First-principles data

Within GGA-PBE, RuCuAl12 (space group Amm2) (at 5 GPa) is found to have a density of states within about 0.4 eV of the Fermi energy of 0.406 states/eV per atom.

CaZn5 (space group P6/mmm) was studied in PW91, where its density of states within about 0.2 eV of the Fermi energy equals 0.335 states/eV per atom.

rock salt tin antimonide (space group Fm3̄m, no. 225) was studied in r²SCAN, where its volume equals 28.9 Å^3/atom. When SnSb (Fm-3m) is measured, the volume is 28.79 Å³/atom (diffraction).

Within PET-MAD-S 1.6 (machine-learned potential), TaNb3P4 (space group Pmm2) (remark: without LO-TO splitting) is found to have a highest optical phonon frequency at Γ of 362 1/cm.

Within SevenNet-l3i5 (machine-learned potential), InGaN2 (space group P-4m2) (+4.5% uniaxial strain along [001]) is found to have a volume of 14.0 Å^3/atom.

Within GGA-PBE, SnReSe₄ (space group P2/m, no. 10) (0.5 GPa) is found to have a density of states within about 0.2 eV of the Fermi energy of 0.653 states/eV per atom and a maximum site-projected spin moment of 0.000 μB.

3R-gallium selenide (+1% (0001) biaxial strain) was studied in r2SCAN+D3(BJ), where its directionally averaged hole effective mass (harmonic mean) equals 0.290 m0, its E_strain equals 1.767 meV/atom and its average of the two in-plane principal stresses (tension taken as positive) equals 1.188 GPa. In experiments on GaSe (phase not stated), the hole mass is 0.5 m_e (density-of-states, approximate value, p-type, Hall constant).

B₆N₅P (space group Cm, no. 8) was studied in GFN1-xTB (tight binding), where its theoretical electronic band gap equals 3.73 eV.

C15 CaPd₂ (6 GPa) was studied in r²SCAN, where its theoretical electronic band gap equals 0.00 eV.

Within DFT-LDA, AgLiBeS₂ (space group I4̄m2, no. 119) is found to have a volume of 14.4 Å^3/atom.

fluorite-type Al₂Cu (space group Fm3̄m, no. 225) (-3% (001) biaxial strain) was studied in DFT-LDA, where its volume equals 14.8 Å^3/atom. Experimentally, unstrained Al2Cu (I4/mcm) has a volume of 14.96 Å³/atom (diffraction).

LiCdCoF6 (space group P-31c) (spins ferromagnetic) was studied in HSE03, where its magnetic moment equals 0.44 Bohr magnetons per atom.

GaAlSbAs (space group R3m) was studied in DFT-LDA, where its lowest zone-center optical phonon frequency (negative if imaginary) equals 56.87 1/cm.

AuSe₂NbO₇ (space group Cmcm, no. 63) was studied in MACE-MPA-0+D3(BJ) (machine-learned potential), where its volume equals 14.3 Å^3/atom.

Within GGA-PBE, MnFe₂Ni₂ (space group P4/mmm, no. 123) ([001] axis strained uniaxially by -2.25%) (remark: doubtful) is found to have a lattice parameter a of 2.545 Å, a c lattice constant of 17.57 Å, a mass density of 8.288 g/cm3, a mean nearest-neighbour (NN) spacing of 2.511 Å, a shortest bond length from Ni to its first coordination sphere of 2.507 Å and a maximum distance from Ni to its first-shell neighbors of 2.545 Å.

Within PET-OMat-S (machine-learned potential), NbSiC₂ (space group P3m1, no. 156) is found to have a compression modulus of 186 GPa.

Within GFN1-xTB (tight binding), wurtzite gallium arsenide (remark: without LO-TO splitting) is found to have a highest optical phonon frequency at Γ of 216 1/cm. As measured, GaAs (P63mc) has a highest zone-centre phonon of 267 cm⁻¹ (nanostructure, Raman scattering at room temperature).

Within GGA-PBE, CaOsSe₃ (space group I4/mcm, no. 140) is found to have a density of states within about 0.2 eV of the Fermi energy of 0.645 states/eV per atom.

Within GGA-PBE, SnWO5 (space group Pmn21) (-2% biaxial strain in the (001) plane) is found to have a lattice parameter a of 3.740 Å, a unit-cell parameter b of 3.815 Å, a c lattice constant of 13.98 Å, a mass density of 6.366 g/cm3, a mean nearest-neighbour (NN) spacing of 1.891 Å and a shortest bond length from O to its first coordination sphere of 1.783 Å.

ZnSiP2 (space group Ama2) was studied in revPBE, where its configurational energy (I4̄2d ordering taken as zero) equals 69.86 meV/atom.

Within WC, ordered In₀.₅Sc₀.₅N (space group R3m, no. 160) is found to have a theoretical Eg (direct) of 1.265 eV.

Within GGA-PBEsol, AuLi (space group P6₃/mmc, no. 194) (remark: doubtful) is found to have a mean nearest-neighbour (NN) spacing of 2.637 Å, a c lattice constant of 5.355 Å and an average nearest-neighbor distance at the 6-coordinate Li site of 2.637 Å.

CdSn₂O₃ (space group C2/m, no. 12) ([010] axis strained uniaxially by -2.4%) was studied in DFT-LDA, where its theoretical electronic band gap equals 1.00 eV.

CdMgGa₄O₈ (space group F4̄3m, no. 216) (-2% (001) biaxial strain) was studied in PBE+D3 (remark: doubtful), where its directionally averaged hole effective mass (harmonic mean) equals 1.083 m0.